| compound | space group | system | method | result | experimental value |
|---|---|---|---|---|---|
| trigonal YScInN₃(112̄0) surface | P3m1 | film thickness 5.0 Å | DFT (PBE) | EA 3.16 eV | - |
| cerussite (lead carbonate) | Pnma | - | WC | V/N 13.3 Å^3/atom | volume 13.54 Å³/atom (diffraction) |
| Li2ZnOSe | P4/mmm | neutral Zn-on-Li antisite, 40-atom cell | DFT (PBE) | avg. 1NN radial relaxation around the defect (+ outward, − inward) -0.018 Å; maximum host-atom displacement 0.119 Å | - |
| trigonal HfWN₂ | P3 | neutral Hf monovacancy (3-fold site), 36-site supercell, all Δμ = 0 relative to the elemental phases | DFT (PBE) | formation energy 4.84 eV | - |
| rhombohedral zinc tin nitride (ZnSnN₂) | R3m | - | PBE0 | calculated max. energy gap near E_F 0.743 eV; calculated HOMO-LUMO gap 0.743 eV | - |
| B2 AuZn | - | substitutional In impurity at the Au site, doped with 25% indium | r2SCAN meta-GGA | near-Fermi-level density of states (DOS, window half-width ≈ 0.4 eV) 0.248 states/eV per atom | - |
| CdHg4Se4Te | Imm2 | - | Stillinger-Weber (force field) | shear modulus (VRH average) 18.92 GPa; modulus of elasticity (Hill average) 50.30 GPa | - |
| Ag5In3 | P-3m1 | (11-20) surface, 7.8 Å film | DFT-LDA | workfunction 4.21 eV | - |